{"formula": "kawazulite (Bi2Te2Se)", "case": "[11-20], [1-100] shear strain component = +5.4%", "xc": "r2SCAN+D3(BJ)", "remark": "without LO-TO splitting", "top optical phonon [cm⁻¹]": 155, "experiment": "Bi2Te2Se (R-3m): highest zone-centre phonon = 155 cm⁻¹ (at 10 K, by Raman scattering, on a single crystal)"}
{"formula": "Zn3HgSTe3", "sg": "P3m1", "case": "under biaxial strain of +0.8% in the (10-10) plane", "xc": "MACE-MPA-0 (machine-learned potential)", "remark": "without LO-TO splitting", "top optical phonon [cm⁻¹]": 267}
{"formula": "CdLa", "sg": "Cmcm", "xc": "hybrid DFT (HSE06)", "remark": "without LO-TO splitting", "top optical phonon [cm⁻¹]": 135}
{"formula": "Zr2TiS2Se4", "sg": "C2/m", "case": "under biaxial strain of +1.5% in the (010) plane", "xc": "r2SCAN+D3(BJ)", "remark": "without LO-TO splitting", "top optical phonon [cm⁻¹]": 316}
{"formula": "Ga2SrSi2", "sg": "P-3m1", "xc": "DFT (PBEsol)", "remark": "without LO-TO splitting", "top optical phonon [cm⁻¹]": 317}
{"formula": "PtErP", "sg": "F-43m", "xc": "SOGGA11", "remark": "without LO-TO splitting", "top optical phonon [cm⁻¹]": 189}
{"formula": "InScYb2O", "sg": "P4/mmm", "xc": "hybrid DFT (HSE06)", "remark": "without LO-TO splitting", "top optical phonon [cm⁻¹]": 344}
{"formula": "Sn3Si6C", "sg": "Imm2", "case": "under an applied pressure of 1 GPa", "xc": "DFT (PBEsol)", "remark": "without LO-TO splitting", "top optical phonon [cm⁻¹]": 494}